Computed values

formula & space group & case & theory & remark & result & expt. \\
\hline
In$_2$AlAs$_3$ & I-4m2 & - & DFT (PBEsol) & - & formation energy per atom -0.26 eV atom⁻¹ & - \\
molybdomenite (lead selenite) & - & - & r2SCAN+rVV10 & - & Hill-averaged shear modulus G$_H$ 22.20 GPa; aggregate Young's modulus Y (VRH) 58.77 GPa; ν (Hill average) 0.324; aggregate compressional wave velocity V$_P$ 3.453 km s⁻¹; transverse acoustic velocity v$_T$ in polycrystalline form 1.763 km s⁻¹ & - \\
WMo2ReS8 & No. 25 & - & rev-vdW-DF2 & - & formation energy per atom -0.87 eV atom⁻¹ & - \\
RbBiTe$_2$ & P6$_3$/mmc & - & DFT (PBE) & - & lowest zone-centre optic mode frequency (negative when imaginary) 21.88 1/cm & - \\
NbWCN & P3m1 & - & DFT-LDA & doubtful: it includes the strain energy of another functional's geometry & formation energy per atom -0.93 eV atom⁻¹ & - \\
PdNiGeSi & Pm & - & DFT-LDA & doubtful: it includes the strain energy of another functional's geometry & formation energy per atom -0.50 eV atom⁻¹ & - \\
BaPb$_2$Sn$_3$O$_9$ & P4/mmm & biaxially strained by +2% in the (001) plane & MACE-MPA-0 (machine-learned potential) & - & strain energy E$_s$ 9.137 meV/atom; average in-plane stress (tensile positive) 4.941 GPa & - \\
SrEr$_2$NiO$_5$ & P4/mbm & - & PBE+U & - & length of lattice vector a 6.405 angstrom; unit-cell parameter c 5.695 angstrom & - \\
RhAl$_3$ & Pm-3m & under uniaxial strain of +2% in the [111] direction & revTPSS & - & mean atomic volume 14.3 A^3/atom & - \\
Ni3Cu3Sn2 & Pm & at 3 GPa & revPBE & - & DOS near E$_F$ (about ±0.2 eV) 0.535 states/eV per atom & - \\
ordered Sn$_{0.5}$Si$_{0.5}$O$_2$ & Cmmm & biaxially strained by +0.8% in the (001) plane & rigid-ion Morse (force field) & without LO-TO splitting & highest optical phonon frequency at Γ 922 1/cm & - \\
SrSi$_2$ (strontium disilicide) & P4$_3$32 & - & DFT (PBE) & - & formation energy per atom -0.37 eV atom⁻¹ & SrSi2 (I41/amd): formation enthalpy -120.9 kJ/mol, or -0.4177 eV/atom (298 K, Knudsen effusion mass spectrometry and weight loss) \\
Sc$_2$InAlN$_4$ & P2/m & biaxially strained by -2% in the (010) plane & DFT (PBE) & - & strain energy E$_s$ 13.19 meV/atom; average in-plane stress (tensile positive) -9.453 GPa & - \\
WS$_2$ (tungsten disulfide) & - & 2D slab & DFT (PBE) & - & ionization energy 5.69 eV & - \\
ordered Hf$_{0.75}$Zr$_{0.25}$O$_2$ & P-4m2 & biaxially strained by +3% in the (100) plane & DFT (PBEsol) & - & strain energy E$_s$ 15.91 meV/atom; average in-plane stress (tensile positive) 7.367 GPa & - \\
BaSrTi2O6 & P4/mmm & +3% uniaxial strain along [001] & WC & - & theoretical minimum direct band gap 1.980 eV & BaSrTi2O6 (alloy, Pm-3m): smallest direct gap 3.96 eV (film, optical transmittance) \\